First-principles data

tetragonal scheelite bismuth vanadium tetraoxide, point defect Zn$_\text{Bi}$, 25% Zn-doped by DFT (r2SCAN) -> lattice constant a 5.038 Å, lattice constant c 11.43 Å, change in volume per atom -4.804 %
orthorhombic IrSSb [Pca2$_1$] by hybrid DFT (HSE06) -> lattice constant a 6.042 Å, lattice constant b 6.032 Å, lattice constant c 6.041 Å, density 10.44 g/cm³, mean distance to the nearest neighbour 2.441 Å, shortest distance between two atoms 2.420 Å [lab value: a = 6.025, b = 6.025, c = 6.025 Å (diffraction, on the paper's own axes); IrSSb (pyrite type, P213): density = 10.45 g/cm³ (298 K, ordered, X-ray density)]
tetragonal GaInLaY [P4mm] by DFT (r2SCAN) -> lattice constant a 3.743 Å, lattice constant c 7.615 Å, density 6.418 g/cm³, mean distance to the nearest neighbour 3.183 Å, shortest distance between two atoms 3.101 Å
tetragonal Al$_4$Ca [I4/mmm] by DFT (r2SCAN) -> lattice constant a 4.334 Å, lattice constant c 11.19 Å [lab value: a = 4.35, c = 11.07 Å (D1_3)]
orthorhombic LaO$_2$ [Immm], point defect Gd$_\text{La}$, substituted fraction x = 1/10 by DFT-PBEsol -> lattice constant a 3.687 Å, lattice constant b 4.370 Å, lattice constant c 11.83 Å, mean distance from the doped site to its 8 nearest neighbours 2.431 Å, change in volume per atom -1.349 %
monoclinic CdSeTe$_2$Zn$_2$ [Cm] by DFT (r2SCAN) -> lattice constant a 14.41 Å, lattice constant b 12.91 Å, lattice constant c 12.22 Å
Ba2HfSe4 [P21/m] by DFT (r2SCAN) -> lattice constant a 7.456 Å, lattice constant b 7.303 Å, lattice constant c 9.196 Å
Ti3WSi8 [C222] by DFT (r2SCAN) -> lattice constant a 8.199 Å, lattice constant b 8.506 Å, lattice constant c 4.729 Å
Sn3Ge2Si7 [P3m1], C substituting for Si (site 7 of 7), 1 in 21 by DFT (r2SCAN) -> lattice constant a 4.036 Å, lattice constant c 19.80 Å, mean distance from the doped site to its 4 nearest neighbours 2.166 Å, change in volume per atom -2.974 %
rhombohedral AlCu$_6$ [R$\bar{3}$m] by DFT (r2SCAN) -> lattice constant a 2.594 Å, lattice constant c 43.10 Å, density 8.096 g/cm³, mean distance to the nearest neighbour 2.533 Å, shortest distance between two atoms 2.518 Å
tetragonal Mo$_6$W [I4/mmm], point defect Nb$_\text{Mo}$ (site 3 of 3), 3.33% Nb-doped by DFT (r2SCAN) -> lattice constant a 3.158 Å, lattice constant c 22.08 Å, mean distance from the doped site to its 8 nearest neighbours 2.753 Å, change in volume per atom 0.383 %
orthorhombic ordered Sc$_{0.625}$In$_{0.25}$Al$_{0.125}$N [C222] by DFT (r2SCAN) -> lattice constant a 6.364 Å, lattice constant b 8.963 Å, lattice constant c 6.370 Å
monoclinic Cu$_5$PdZn$_6$ [C2/m], point defect In$_\text{Zn}$ (next to 6 Cu, 2 Pd and 4 Zn), substituted fraction x = 1/18 by DFT-PBEsol -> lattice constant a 4.017 Å, lattice constant b 12.09 Å, lattice constant c 6.331 Å, mean distance from the doped site to its 12 nearest neighbours 2.748 Å, change in volume per atom 1.758 %
In3GaAl2Sb6 [P2], Ge substituting for In (site 1 of 2), 1 in 6 by DFT (r2SCAN) -> lattice constant a 6.345 Å, lattice constant b 6.384 Å, lattice constant c 9.970 Å, mean distance from the doped site to its 4 nearest neighbours 2.744 Å, change in volume per atom -0.556 %
tetragonal Au$_4$Ti [I4/m], point defect Hf$_\text{Au}$, 6.25% Hf-doped by DFT (r2SCAN) -> lattice constant a 6.546 Å, lattice constant c 4.020 Å, mean distance from the doped site to its 12 nearest neighbours 2.909 Å, change in volume per atom 1.608 %
Al2B3N5 [Imm2], Ge substituting for B (site 2 of 2), 1 in 15 by DFT (r2SCAN) -> lattice constant a 2.782 Å, lattice constant b 13.87 Å, lattice constant c 4.025 Å, mean distance from the doped site to its 4 nearest neighbours 1.846 Å, change in volume per atom 2.608 %